Simulation summary

In the lab, unstrained ZnSe (F-43m) shows a volume of 22.55 Å³/atom (diffraction). When zinc-blende ZnSe (-2% [111] uniaxial strain) is calculated with DFT-PBE, the volume per atom is 24.0 Å3/atom.
We ran DFT-PBE on MoNbRhTi (F-43m) and found that its volume per atom is 15.8 Å3/atom.
Measurements on PtAl2 (Fm-3m) at ambient pressure find a volume of 17.20 Å³/atom (diffraction). When fluorite-type platinum dialuminide (at p = 1.5 GPa) is calculated with EAM (force field), the volume per atom is 16.7 Å3/atom.
Measurements on Li3Sb (Fm-3m) find a volume of 17.64 Å³/atom (diffraction). We ran PET-MAD-S 1.6 (machine-learned potential) on Li3Sb (lithium antimonide) (Fm-3m) and found that its volume per atom is 17.5 Å3/atom.
When AgLi (Pm-3m) is measured, the volume is 15.90 Å³/atom (diffraction). When CsCl-type AgLi is calculated with DFT-PBEsol, the volume per atom is 15.0 Å3/atom.
When half-Heusler GeNiTi (at p = 12 GPa) is calculated with DFT (r2SCAN), the volume per atom is 13.9 Å3/atom.
In experiments on HfIr3 (Pm-3m), the volume is 15.23 Å³/atom (diffraction). When HfIr3 (Pm-3m) is calculated with DFT-PBEsol, the volume per atom is 15.1 Å3/atom.
As measured, unstrained Ca3Cl3P (Pm-3m) has a volume of 26.22 Å³/atom (diffraction). We ran DFT (LDA) on Ca3Cl3P perovskite (biaxial ε∥ = +3%, (001) plane) and found that its volume per atom is 26.0 Å3/atom.